Calculated properties

Task: estimate the PBEsol result for Hf2Rh3 [I4/mmm, No. 139].
Answer: formation energy per atom -0.79 eV/atom

Task: estimate the LDA result for Sr2Ni4GaGe [Pmm2, No. 25] (superlattice with 1/1 periodicity) (remark: doubtful: the average over energy may be far from the value at the Fermi level itself, and can even change the other way).
Answer: electronic density of states near the Fermi level (within about 0.4 eV) 0.505 states/eV per atom

Q: What does GW (G0W0 from HSE06) give for ScN [P42/mnm, No. 136]?
A: The onset of the high-absorption region (α ≥ 10/μm) is 4.592 eV, the reflectivity at 589 nm is 16.53 %, the real part of the complex refractive index at 589 nm is 2.370, the absorption index k at 589 nm is 0.000, the real part of the complex refractive index at 193 nm is 2.920 and the absorption index k at 193 nm is 1.591.
Experiment gives ScN (Fm-3m) a refractive index of 2.46.

Q: What does r2SCAN give for Mg4Ta2Pd3Pt3 [P4/mmm, No. 123] (superlattice with 1/1 periodicity)?
A: The average volume per atom is 15.7 A^3/atom.

Q: What does PBEsol give for ordered HfTiTe1.5Se1.5 [Pm, No. 6] (superlattice with 1/1 periodicity)?
A: The electronic density of states near the Fermi level (within about 0.4 eV) is 0.645 states/eV per atom.

Task: estimate the r2SCAN result for SrO2 [C2/c, No. 15].
Answer: average volume per atom 15.1 A^3/atom
In the lab, SrO2 (I4/mmm) shows a volume of 13.76 Å³/atom (diffraction).

Task: estimate the PBEsol result for RuPtCuAl3 [Cmmm, No. 65] (superlattice with 1/1 periodicity).
Answer: electronic density of states near the Fermi level (within about 0.4 eV) 0.368 states/eV per atom

Task: estimate the r2SCAN result for BaSrOTe [P4/nmm] (1 + 1 superlattice).
Answer: m_e* 0.37 m0

Q: What does r2SCAN+D3(BJ) give for a sheet of Ni2SnTe2?
A: The electronic density of states near the Fermi level (within about 0.2 eV) is 0.501 states/eV per atom.

Task: estimate the PBEsol result for Hf4GaGe [P4/mbm] (2 + 2 superlattice).
Answer: formation energy per atom -0.58 eV/atom

Q: What does PBEsol+DMFT give for B19 TiAu?
A: The long-time d-shell moment in the paramagnet (maximum over sites) is 0.574 Bohr magnetons, the largest instantaneous d-shell moment m_inst is 1.742 Bohr magnetons and the quasiparticle mass enhancement is 1.610.

Q: What does PET-MAD-S 1.6 (machine-learned potential) give for NaCaSb [F-43m, No. 216]?
A: The formation energy per atom is -0.96 eV/atom.

Q: What does PBEsol give for CdZn2Bi2 [P-3m1, No. 164]?
A: The average volume per atom is 25.3 A^3/atom.

Task: estimate the LDA result for Pt2Ag5Au5 [Pmmm, No. 47] (superlattice with 1/1 periodicity) (remark: doubtful: it includes the strain energy of another functional's geometry).
Answer: formation energy per atom 0.00 eV/atom

Q: What does HISS give for Sr3Pb3Sn2O2 [R-3m] (1 + 1 superlattice)?
A: The incompressibility is 53 GPa.

Task: estimate the PET-OMat-S (machine-learned potential) result for SrZnIn2Sn [I4mm, No. 107].
Answer: average volume per atom 27.6 A^3/atom

Q: What does GFN1-xTB (tight binding) give for delta′-Ti2N?
A: The average volume per atom is 12.2 A^3/atom.
When it is measured, the volume is 12.58 Å³/atom (diffraction).

Q: What does RPA@r2SCAN give for delta-TiN?
A: The formation energy per atom is -1.76 eV/atom.
In experiments on it, the formation enthalpy is -337.9 kJ/mol (B1, 298.15 K).

Q: What does B1WC give for ordered Ba0.5Ca0.5O2 [Cmmm, No. 65] (superlattice with 1/1 periodicity)?
A: The calculated E_gap is 3.98 eV.

Q: What does HSE06 give for NaCuBrI [P3m1, No. 156]?
A: The calculated E_gap is 2.87 eV.

Q: What does r2SCAN give for Ti2RuIr [Fm-3m, No. 225]?
A: The density ρ is 11.07 g/cm3, the nearest-neighbor distance averaged over all atoms is 2.666 angstrom, the cell length a is 6.158 angstrom and the average bond length from Ti to its 8 closest atoms is 2.666 angstrom.

Q: What does HSE06 give for FePtCo2Mn4Pd4 [P1, No. 1] (superlattice with 2/2 periodicity) (remark: not the ground state)?
A: The electronic density of states near the Fermi level (within about 0.4 eV) is 0.303 states/eV per atom, the spin polarisation near the Fermi level is -30.55 % and the highest spin magnetic moment among all atomic sites is 4.216 Bohr magnetons.

Task: estimate the PET-OMAD-S (machine-learned potential) result for Ir3Sn [Pm-3m, No. 221].
Answer: incompressibility 285 GPa

Q: What does r2SCAN give for Sc3PS2 [Immm, No. 71]?
A: The formation energy per atom is -2.03 eV/atom.